hexagonal close-packed Ta by optB88-vdW (remark: without LO-TO splitting) → maximum zone-center phonon frequency (no LO-TO splitting) 184 cm^-1
SrSc2TiO6 in P4/mmm by DFT (r2SCAN) → ΔEf -2.77 eV atom⁻¹
Bi2ScSbSe2Te4, sheet, +1.5% biaxial strain in its plane by hybrid DFT (HSE06) (remark: doubtful) → electron affinity χ 4.62 eV
ZnCl2 in P42/nmc by PBE+D3(BJ) → cell volume per atom 24.0 Å^3/atom [expt.: ZnCl2 (P21/c): volume = 25.10 Å³/atom (diffraction)]
orthorhombic Na2TaNbO6 in Pmm2, 12 GPa by SevenNet-0 (machine-learned potential) → cell volume per atom 12.1 Å^3/atom
BaSr2Ti3O9 in P-3m1, +1% biaxial strain in the (0001) plane by DFT (r2SCAN) (remark: doubtful: the result may have an error that comes from the set-up or the analysis) → average electron effective mass 0.62 m_e
trigonal Ag2H in P-3m1 by DFT (PBEsol) → density of electronic states g(E) within roughly 0.2 eV on either side of the Fermi level 0.137 states/eV per atom
trigonal Al2PAs in P3m1, under biaxial strain of +2% in the (0001) plane by CHGNet 0.3.0 (machine-learned potential) → cell volume per atom 22.3 Å^3/atom
cubic NaLiSe in F-43m, under biaxial strain of -1.5% in the (001) plane by DFT (PBE) → directional harmonic mean hole mass ⟨1/mh*⟩⁻¹ 0.699 m_e, total energy per atom referenced to zero strain 2.006 meV per atom, direction-averaged in-plane stress σip (positive for tension) -0.911 GPa
YLuSi2O7 in C2, -1.6% uniaxial strain along [001] by DFT (PBE) (remark: doubtful) → directional harmonic mean hole mass ⟨1/mh*⟩⁻¹ 2.362 m_e
cubic In4Sb3As in P-43m, in the unit cell of Ga4Sb3As by revPBE+D3(BJ) → theoretical band gap 0.28 eV
HfNbS4, sheet, +2% biaxial strain in its plane by DFT (PBEsol) → density of electronic states g(E) within roughly 0.2 eV on either side of the Fermi level 0.438 states/eV per atom, total energy per atom referenced to zero strain 8.449 meV per atom, average in-plane stress (tensile positive) 1.984 N/m
rhombohedral YSc3O6 in R3, under biaxial strain of +4.5% in the (11-20) plane by DFT (PBE) → unit cell dimension c 15.13 Å, volumetric mass density 4.040 g/cm³, mean distance to the closest neighbouring atom 2.102 Å, shortest bond length from O to its first coordination sphere 2.060 Å, first-shell O bond distance (max.) 2.461 Å, lattice strain Δd/d0 of the (11-20) planes -3.841 %
orthorhombic SiGe in Pmma, [001] axis strained uniaxially by -2.4% by PET-MAD-S 1.6 (machine-learned potential) (remark: without LO-TO splitting) → maximum zone-center phonon frequency (no LO-TO splitting) 488 cm^-1 [expt.: Si0.5Ge0.5 (diamond-type random alloy, Fd-3m): highest zone-centre phonon = 490 cm⁻¹ (film, 300 K, Raman scattering)]
tetragonal AgCuIn in I4mm by DFT (PBE) → cell volume per atom 17.6 Å^3/atom
rhombohedral BiFeO3 in R3c by DFT (PBE) → a-axis lattice constant 5.619 Å, unit cell dimension c 14.02 Å, volumetric mass density 8.127 g/cm³, mean distance to the closest neighbouring atom 2.025 Å [expt.: a = 5.58, c = 13.874 Å (rhombohedral R3c, powder, XRD Rietveld), density = 8.31 g/cm³ (polycrystal, pycnometer)]
CoPdNi2 in Pmm2, +2.4% biaxial strain in the (010) plane, other dimensions held by DFT (PBEsol) → total magnetic moment per atom 0.88 μB/atom
orthorhombic Ba3Al2Si2 in Immm, under biaxial strain of +3% in the (100) plane by DFT (PBE) → density of electronic states g(E) within roughly 0.2 eV on either side of the Fermi level 0.441 states/eV per atom, total energy per atom referenced to zero strain 13.60 meV per atom, direction-averaged in-plane stress σip (positive for tension) 2.157 GPa
tetragonal AgLaNb2O7 in I-4m2, 2.5 GPa by DFT (PBEsol) → a-axis lattice constant 3.863 Å, unit cell dimension c 20.80 Å, volumetric mass density 5.827 g/cm³, mean distance to the closest neighbouring atom 2.018 Å, shortest bond length from O to its first coordination sphere 1.789 Å, first-shell O bond distance (max.) 2.225 Å
Lu2ScIn9 in P-3m1 by DFT (PBEsol) → density of electronic states g(E) within roughly 0.4 eV on either side of the Fermi level 0.437 states/eV per atom
monoclinic ZrTa2N3 in C2/m by MACE-MPA-0 (machine-learned potential) → compression modulus 304 GPa
monoclinic Ag3Cu3Sn2 in Pm by PET-MAD-S 1.6 (machine-learned potential) (remark: without LO-TO splitting) → maximum zone-center phonon frequency (no LO-TO splitting) 181 cm^-1
monoclinic Ni4GeSi3 in Pm by DFT (PBE) → density of electronic states g(E) within roughly 0.2 eV on either side of the Fermi level 0.298 states/eV per atom
Pt2ZnSn in F-43m, at 16 GPa by DFT (PBEsol) → a-axis lattice constant 6.220 Å, volumetric mass density 15.85 g/cm³, mean distance to the closest neighbouring atom 2.693 Å, shortest bond length from Sn to its first coordination sphere 2.693 Å, first-shell Sn bond distance (max.) 2.693 Å, change in cell volume -7.733 %
tetragonal CoAg in P4/nmm by EAM (force field) → cell volume per atom 14.2 Å^3/atom
YScPt2Ga10 in Pmmm by DFT (r2SCAN) (remark: doubtful: it includes the strain energy of another functional's geometry) → ΔEf -0.57 eV atom⁻¹
monoclinic Sc3InAl2N6 in Cm, under biaxial strain of -0.75% in the (001) plane by DFT (PBEsol) → cell volume per atom 10.3 Å^3/atom
trigonal Ba3SrTa2O9 in P-3m1, under biaxial strain of -2% in the (11-20) plane by AM05 → directional harmonic mean hole mass ⟨1/mh*⟩⁻¹ 1.587 m_e, total energy per atom referenced to zero strain 7.185 meV per atom, direction-averaged in-plane stress σip (positive for tension) -3.894 GPa
PtS2 in P-3m1 by PBE+D3(BJ) → cell volume per atom 17.3 Å^3/atom [expt.: volume = 18.26 Å³/atom (diffraction)]
orthorhombic HfVNbN3 in Imm2, 16 GPa by DFT (PBEsol) → cell volume per atom 9.8 Å^3/atom
columbite TiO2 by PET-MAD-S 1.6 (machine-learned potential) → cell volume per atom 10.2 Å^3/atom [expt.: TiO2 (P42/mnm): volume = 10.41 Å³/atom (diffraction)]
rhombohedral ZnIn2P2I2 in R3m, in the unit cell of ZnIn2P2Br2 by rev-vdW-DF2 → density of electronic states g(E) within roughly 0.4 eV on either side of the Fermi level 0.314 states/eV per atom